Computed values

zinc blende Al0.67Sc0.33N doped with 16.7% Ga on the cation sites, 0 GPa, Al24Sc16Ga8N48 quasirandom supercell, single configuration; LDA; lattice constant a 4.514 Å
Er-substituted wurtzite AlN (8.33% cation-site substitution), 0 GPa, Al44Er4N48 quasirandom supercell, single configuration; r2SCAN (remark: not checked against measurements); lattice constant a 3.167 Å; lattice constant c 5.026 Å
polar orthorhombic (Pca21) Hf0.5Zr0.5O2 with Gd on 12.5% of the cation sites and Nb on 12.5% of the cation sites, 0 GPa, Hf12Zr12Gd4Nb4O64 quasirandom supercell, single configuration; PBEsol (remark: not checked against measurements); lattice constant a 5.266 Å; lattice constant b 5.065 Å; lattice constant c 5.088 Å
NbIrSi (Pnma), axes b < a < c; r2SCAN; lattice constant a 6.436 Å; lattice constant b 3.789 Å; lattice constant c 7.283 Å [experimental value: a = 6.413, b = 3.795, c = 7.277 Å (diffraction, on the paper's own axes)]
wurtzite GaN with Zn on 25% of the cation sites and Mo on 8.33% of the cation sites, stress-free, one quasi-random Ga32Zn12Mo4N48 cell; PBEsol (remark: not checked against measurements); lattice constant a 3.220 Å; lattice constant c 5.225 Å
ZnO with dual cation substitution by Na (4.17%) and Sc (4.17%) in the layered-hexagonal (h-BN-type) phase, layers held planar, 0 GPa, Zn44Na2Sc2O48 quasirandom supercell, single configuration; r²SCAN+rVV10 (remark: not checked against measurements); lattice constant a 3.436 Å; lattice constant c 4.443 Å
α-ThSi2-type LaSi2 (I41/amd); RPBE; lattice constant a 4.3755 Å; lattice constant c 13.9418 Å [experimental value: a = 4.28, c = 13.75 Å (C_c (ThSi2 type))]
zinc blende ZnO doped with 25% Sr on the cation sites, 0 GPa, Zn36Sr12O48 quasirandom supercell, single configuration; LDA (remark: not checked against measurements); lattice constant a 4.687 Å
perovskite-phase SrHfO3 with Sc occupying 1 of the Hf sites and F occupying 1 of the O sites in 8 formula units, most favorable arrangement found, cell and ions relaxed, space group P1, referred to pseudo-cubic axes a ≤ b ≤ c; LDA (remark: not checked against measurements); lattice constant a 4.033 Å; lattice constant b 4.036 Å; lattice constant c 4.037 Å; volume per formula unit 65.69 Å³; mean bond angle at the anions that join octahedra 155.3 degrees; largest deviation of a cell angle from 90° 0.4 degrees
anatase-type TiO2 with Ti-site co-doping by 2 Al and 1 Mo per 16 formula units, lowest-energy configuration found, relaxed to zero stress, space group P-4m2, parent anatase axes with a ≤ b; LDA (remark: not checked against measurements); lattice constant a 3.729 Å; lattice constant b 3.729 Å; lattice constant c 9.445 Å; volume per formula unit 32.83 Å³
superlattice of alternating (111) layers of rock-salt MgO and CaO, stress-free R-3m phase, 1/1 cation-plane repeat, referred to the pseudocubic cell with a ≤ b ≤ c; PBEsol (remark: not checked against measurements); lattice constant a 4.499 Å; lattice constant b 4.499 Å; lattice constant c 4.499 Å; volume per formula unit 22.76 Å³
Hf0.5Zr0.5O2 in space group Pca2₁ (No. 29), (111) thin film under +2% biaxial strain, one quasirandom Hf16Zr16O64 supercell; PBEsol (remark: not checked against measurements); lattice constant a 5.290 Å; lattice constant b 5.076 Å; lattice constant c 5.088 Å